Computed values

ensemble Monte Carlo (on r2SCAN's valleys corrected by HSE06, with an input set by hand) gives MgCd2Te3 [#9] (bands: hse06, direction: fastest, kelvin: 300, field: 100, length: 50, height: 0.42) (remark: with an input chosen by hand) a mean electron velocity over the first 50 nm of travel (E = 100 kV/cm) of 2.84 10⁷ cm/s and an electron mobility parallel to the electric field (Monte Carlo) of 780 cm²/Vs. r²SCAN gives L21 CuAuZn2 an average volume per atom of 14 Å³ per atom. Measurements on it find a volume of 14.26 Å³/atom (diffraction). AMSET without the carriers' screening of phonons (r2SCAN's bands fitted to HSE06's, with spin-orbit coupling) predicts that magnesium zirconate (MgZrO3) [#148] (temperature: 900, bands: hse06, carriers: holes, doping: 19) has a ratio of POP to total scattering rate for holes in the pristine crystal at T = 900 K of 86 %, a hole POP scattering rate at 900 K (undoped crystal) of 627.8 per ps and an AMSET thermopower at 900 K for 10¹⁹ cm⁻³ hole doping of 678 uV/K. Boltzmann equation in the hybrid HSE06 predicts that powellite (calcium molybdate) has an off-diagonal fraction κ_OD/κ_L at 300 K from phonon Boltzmann transport at the HSE06 level of 12.89 %, a κ_L anisotropy (max/min) at 300 K from the HSE06 phonon BTE of 1.12, a phonon thermal conductivity κ_ph at 300 K in the direction of poorest heat conduction, calculated with HSE06 of 2.68 W/m·K, a mode-averaged relative phonon linewidth ⟨Γ/ω⟩ (HSE06 + BTE, 300 K) of 2.78 % and an average lattice thermal conductivity at 300 K from the Boltzmann transport equation (HSE06) of 2.90 W/m·K. When it is measured, the thermal conductivity is 0.04 W/(cm K), or 4 W/(m K) (scheelite, single crystal).